Calculated properties

compound & symmetry & system & functional & remark & result & lab value \\
\hline
SnPt$_2$S$_4$Se$_2$ & P3m1, trigonal & - & HSE06+D3 & - & lattice constant a 3.619 Å; lattice parameter c 16.70 Å & - \\
CaAgBi & Cmc2$_1$, orthorhombic & - & PBEsol & - & lattice constant a 4.809 Å; b 8.317 Å; lattice parameter c 7.691 Å; mass density 7.707 g/cm^3; mean nearest-neighbor separation 2.957 Å; average distance d$_{avg}$ from Ca to the 14 nearest atoms 3.457 Å & - \\
La$_2$ZnO$_4$ & P$\bar{1}$, triclinic & As$_\text{O}$ defect (site 4 of 4), 1 in 16 & HSE06 & - & lattice constant a 13.94 Å; b 3.902 Å; lattice parameter c 9.952 Å; d$_{avg}$ (doped site to nearest atom) 2.363 Å; relative change in volume per atom 2.435 % & - \\
Y3Sc2Sb3 & P63/mcm & La substituting for Y, 5.56% La & r2SCAN & - & lattice constant a 8.798 Å; lattice parameter c 6.145 Å; doped-site bond distance d$_{avg}$, averaged over the 15 nearest neighbours 3.590 Å; relative change in volume per atom 0.750 % & - \\
layered hexagonal MgMoN$_2$ & - & Cr$_\text{Mo}$ defect, 25% Cr & r2SCAN & - & lattice constant a 2.883 Å; lattice parameter c 10.44 Å; doped-site bond distance d$_{avg}$, averaged over the 6 nearest neighbours 2.040 Å; relative change in volume per atom -2.566 % & - \\
ordered MgIn$_{4.5}$Ga$_{0.5}$ & P4/mmm, tetragonal & - & r2SCAN & - & lattice constant a 4.550 Å; lattice parameter c 14.05 Å & - \\
RbCuFCl$_2$ & I4/mcm, tetragonal & O$_\text{F}$ defect, 1 in 6 & r2SCAN & - & lattice constant a 7.505 Å; lattice parameter c 7.639 Å; doped-site bond distance d$_{avg}$, averaged over the 2 nearest neighbours 1.830 Å; relative change in volume per atom -0.301 % & - \\
SrO$_3$ & Aea2, orthorhombic & - & HSE06 & - & lattice constant a 6.046 Å; b 6.407 Å; lattice parameter c 5.959 Å; mass density 3.902 g/cm^3; mean nearest-neighbor separation 1.701 Å; shortest interatomic distance 1.425 Å & - \\
Cr$_2$Co$_3$Ni$_3$ & Pmmm, orthorhombic & Mn$_\text{Ni}$ defect (next to 6 Co, 4 Cr and 2 Ni), 1 in 12 & r2SCAN & doubtful: the cells may differ in a second way, such as a distortion that only some of them made, so their differences needn't come from the stated change & lattice constant a 3.534 Å; b 3.567 Å; lattice parameter c 6.922 Å; doped-site bond distance d$_{avg}$, averaged over the 12 nearest neighbours 2.524 Å; relative change in volume per atom -0.719 % & - \\
fluorite PaO$_2$ & - & - & PBEsol & - & lattice constant a 5.392 Å & a = 5.505 Å \\
GeS$_2$ & I$\bar{4}$2d, tetragonal & In$_\text{Ge}$ defect, 1 in 16 & r2SCAN & - & lattice constant a 5.656 Å; lattice parameter c 9.135 Å; doped-site bond distance d$_{avg}$, averaged over the 4 nearest neighbours 2.462 Å; relative change in volume per atom 0.480 % & - \\
L12 PdCu$_3$ & Pm$\bar{3}$m, cubic & Ir$_\text{Cu}$ defect, 1 in 24 & r2SCAN & - & lattice constant a 3.683 Å; doped-site bond distance d$_{avg}$, averaged over the 12 nearest neighbours 2.625 Å; relative change in volume per atom 0.854 % & - \\
zinc blende HgSe & F$\bar{4}$3m, cubic & Ti$_\text{Hg}$ defect, 1 in 16 & r2SCAN & - & lattice constant a 6.179 Å; doped-site bond distance d$_{avg}$, averaged over the 4 nearest neighbours 2.496 Å; relative change in volume per atom -0.193 % & - \\
Mn$_2$CoNi$_5$ & P4/mmm, tetragonal & - & r2SCAN & - & lattice constant a 3.585 Å; lattice parameter c 7.028 Å & - \\
YSc$_3$Ni$_4$ & R$\bar{3}$m, rhombohedral & - & r2SCAN & - & lattice constant a 4.464 Å; lattice parameter c 23.09 Å; mass density 5.733 g/cm^3; mean nearest-neighbor separation 2.676 Å; shortest interatomic distance 2.567 Å & - \\
PdFeOTe & P4/nmm, tetragonal & - & PBEsol & - & lattice constant a 3.871 Å; lattice parameter c 8.283 Å; mass density 8.183 g/cm^3; mean nearest-neighbor separation 2.332 Å; shortest interatomic distance 1.937 Å & - \\
Yb7Au3 & P63mc & - & r2SCAN & - & lattice constant a 10.13 Å; lattice parameter c 6.390 Å & a = 10.372, c = 6.514 Å (diffraction) \\
Ni3Fe & P4/mmm & - & PBEsol & - & lattice constant a 2.460 Å; lattice parameter c 6.998 Å; mass density 9.094 g/cm^3; mean nearest-neighbor separation 2.460 Å; shortest interatomic distance 2.460 Å & - \\
FrNbOBr$_4$ & C2, monoclinic & S$_\text{O}$ defect, 1 in 5 & r2SCAN & doubtful & lattice constant a 13.46 Å & - \\
B11 TiAu & P4/nmm, tetragonal & Mg$_\text{Ti}$ defect, 1 in 16 & r2SCAN & - & lattice constant a 3.343 Å; lattice parameter c 6.056 Å; doped-site bond distance d$_{avg}$, averaged over the 14 nearest neighbours 3.008 Å; relative change in volume per atom 0.559 % & - \\
rock salt GaN & Fm$\bar{3}$m, cubic & - & r2SCAN & - & lattice constant a 4.217 Å & - \\
CaAu$_2$Al & P6$_3$/mmc, hexagonal & - & r2SCAN & - & lattice constant a 4.461 Å; lattice parameter c 9.650 Å & - \\
Ga$_7$N$_3$As$_4$ & R3, rhombohedral & - & r2SCAN & - & lattice constant a 9.601 Å; lattice parameter c 8.937 Å & - \\
SnMoS$_3$Se & C2/m, monoclinic & - & r2SCAN+rVV10 & - & lattice constant a 24.82 Å; b 3.404 Å; lattice parameter c 6.257 Å; mass density 5.042 g/cm^3; mean nearest-neighbor separation 2.465 Å; β angle of the conventional unit cell 103.7 ° & - \\